First-principles data

PBEsol gives neutral Ti on the Mo site (Ti_Mo) in TiMoN2 [P6_3/mmc] (32-atom cell) a mean outward NN displacement Δr around the defect of -0.010 Å and a maximum host-atom displacement of 0.017 Å.
PBEsol predicts that a Na-on-Mg substitution (Na_Mg) (site 2 of 2) in Mg3CdF8 [Cmcm] (1 in 6) has a lattice parameter a of 6.362 Å, a lattice constant b of 13.75 Å, a length of lattice vector c of 6.795 Å, an avg. dopant–NN distance (6 neighbors) of 2.207 Å and a change in average atomic volume of 3.289 %.
r2SCAN predicts that an In-on-Hg substitution (In_Hg) in CdHgTe2 [R3m] (1 in 7) (remark: doubtful: it includes the strain energy of another functional's geometry) has a substitutional energy of -0.10 eV.
In the lab, SnSe (orthorhombic (GeS-type, Pnma)) shows an ionisation energy of 4.92 eV ((100) face, XPS secondary cut-off). optB86b-vdW gives a sheet of alpha-tin selenide [Pnma] (1 layer) an IP of 4.38 eV.
LAK predicts that a neutral Ta self-interstitial (Ta_i) in LaLuTa2O8 [C2] (24-atom cell, from the pure elements) (remark: doubtful: it includes the strain energy of another functional's geometry) has a defect formation energy of 6.56 eV.
PBE gives a (100)-oriented surface of CaBe2Ge2 [P4/nmm] (10.1 Å film) a mean nearest-neighbour distance of 2.476 Å, a vertical distance between the film's topmost and bottommost nuclei of 8.398 Å and a minimum interatomic distance of 2.280 Å.
Experimentally, BN (hexagonal layered, P63/mmc) has a smallest direct gap of 6.36 eV (film, 300 K, photocurrent excitation spectroscopy). LDA predicts that wurtzite boron nitride has a computed minimum direct band gap of 8.111 eV.
PBEsol gives a neutral vacancy on the Pb sublattice (V_Pb) in B1 lead selenide (32-atom cell) a total magnetization of the cell of 0.000 μ_B and a largest atomic spin magnetic moment of 0.000 μ_B.
LDA predicts that a (0001)-oriented surface of GaInO3 [R-3] (14.1 Å film) (remark: doubtful: it includes the strain energy of another functional's geometry) has a specific surface energy of 1.42 J/m^2.
PBE predicts that Zn4TeSSe2 [Cm] has an electron effective mass m* of 0.10 mₑ.
PBEsol gives Cl substituting for Se in Cd2SeTe [P3m1] (1 in 9) a lattice parameter a of 4.480 Å, a length of lattice vector c of 7.262 Å, an avg. dopant–NN distance (4 neighbors) of 2.847 Å and a change in average atomic volume of 1.224 %.
PBEsol gives the (110) surface of Ti2TaAl3 [Pmmm] (9.2 Å film) a vacuum work function of 4.51 eV.
PBEsol gives Hf2CN [R-3m] a computed energy band gap of 0.00 eV.
PBEsol predicts that neutral Mn on the Bi site (Mn_Bi) (6-fold site) in MnBi2Se4 [P-1] (28-atom cell) (remark: not the ground state) has a mean outward NN displacement Δr around the defect of -0.218 Å and a maximum host-atom displacement of 0.310 Å.
PBE+D3(BJ) gives a Pb-on-Bi substitution (Pb_Bi) (next to 6 Se) in Bi2Sb2Se3Te3 [Cm] (1 in 6) a substitutional energy of 0.15 eV.
PET-OMAD-S (machine-learned potential) gives a (0001)-oriented surface of lutetium [P6_3/mmc] (5.5 Å film) a specific surface energy of 1.15 J/m^2.